1. orthorhombic C1 Ge1 Si2 in Pmn21, +2.4% [010] uniaxial strain, lateral dimensions fixed: BEEF-vdW density of states within about 0.2 eV of the Fermi energy 0.183 states/eV per atom
2. trigonal C3 Ta1 Ti4 V1 in P3m1: r2SCAN net spin moment 0.13 μ_B/atom
3. tetragonal Ge1 Sc2 in P4/nmm: PET-MAD-S 1.6 (machine-learned potential) second-order elastic constant C44 55.64 GPa, Poisson's ratio (Hill) 0.226, longitudinal wave velocity of the polycrystalline aggregate 5.692 km s⁻¹, transverse wave speed cT in a polycrystalline solid 3.387 km s⁻¹, ΘD (elastic) 405.3 K
4. Cs4KCuO2Se in P4/mmm: LDA (remark: doubtful) one-third of the trace of the high-frequency dielectric tensor 3.698, n_avg (long-wavelength limit, mean over directions) 1.923
5. tetragonal Ge1 Mn2 Pt1 in P4/mmm, uniaxial strain ∥ [100]: -1.2%: HSE06 calculated Eg 0.00 eV
6. orthorhombic Br2 H5 N1 in Imm2: PET-OMAD-S+D3(BJ) (machine-learned potential) lowest zone-center optical phonon frequency (negative if imaginary) 53.25 cm^-1
7. TiZr3S5Se3 in P3m1: rVV10 (remark: doubtful: the gap is so narrow that the bands may be crossed or inverted) calculated minimum direct band gap 0.123 eV
8. monoclinic S4 Se2 Te1 Zn7 in Cm: r2SCAN (remark: without LO-TO splitting) ω_max(Γ) 326 cm^-1
9. rhombohedral Ba2 Bi1 O6 Os1 in R-3, uniaxial strain ∥ [1-100]: +1.5%: MACE-MPA-0 (machine-learned potential) (remark: not the ground state) strain-induced change in total energy 0.889 meV atom⁻¹, uniaxial stress σ (positive in tension) 1.395 GPa
10. zinc-blende MgSe in F-43m: PET-OMat-S+D3(BJ) (machine-learned potential) mean atomic volume 25.9 Å³ per atom
11. tetragonal In1 Mg1 Pt2 in P4/mmm: HSE06 lowest zone-center optical phonon frequency (negative if imaginary) 90.46 cm^-1
12. orthorhombic Au2 Cs1 F3 in Immm, same cell size and shape as CsAg2F3: r2SCAN density of states within about 0.2 eV of the Fermi energy 0.283 states/eV per atom
13. tetragonal Ir1 Nb2 Ta1 in P42/mmc: LDA calculated Eg 0.00 eV
14. rhombohedral P2 Sc1 Zr1 in R-3m: r2SCAN phonon contribution to the basal-plane electrical resistivity at 300 K 19.06 μΩ cm, c-axis electron-phonon resistivity at 300 K 19.97 μΩ cm, electron-phonon coupling constant λ 0.388, electron mean free path λ (300 K) 6.994 nm
15. rhombohedral Ca1 La1 S2 in R-3m, same cell size and shape as CaYS2: r2SCAN mean NN distance 2.768 Å, average of the 6 shortest interatomic distances from the La site 2.858 Å
16. tetragonal B1 Ga1 P2 in P-4m2: PET-OMAD-S (machine-learned potential) mean atomic volume 15.4 Å³ per atom
17. orthorhombic ordered AlP0.5Sb0.5 in Pmc21: r2SCAN (remark: without LO-TO splitting) ω_max(Γ) 422 cm^-1
18. rock-salt ScN in Fm-3m, -3% biaxial strain in the (110) plane: optB88-vdW (remark: without LO-TO splitting) ω_max(Γ) 379 cm^-1 [measured: ScN (Fm-3m): highest zone-centre phonon 340.7 cm⁻¹ (film, spectroscopic ellipsometry)]
19. hexagonal monocalcium aluminate in P6322: RPA@r2SCAN E_form -3.25 eV/atom [measured: CaAl2O4 (P21/c): formation enthalpy -2326.3 kJ/mol (298.15 K)]
20. hexagonal Al1 O1 Zr2 in P63/mmc: PBEsol calculated Eg 0.00 eV
21. rhombohedral ordered Ba0.5Ca0.5SO4 in R-3: r2SCAN hole conductivity effective mass (directional harmonic mean) 2.471 m0
22. monoclinic Cu1 Rh1 Te4 in P2/m, uniaxial strain ∥ [100]: -0.8%: PBEsol (remark: without LO-TO splitting) ω_max(Γ) 212 cm^-1
23. cubic Al1 Cl6 Cs2 K1 in Fm-3m: PBEsol E_form -1.92 eV/atom
24. monoclinic As2 Lu6 P1 Sb3 in C2/m: HSE06 density of states within about 0.4 eV of the Fermi energy 0.107 states/eV per atom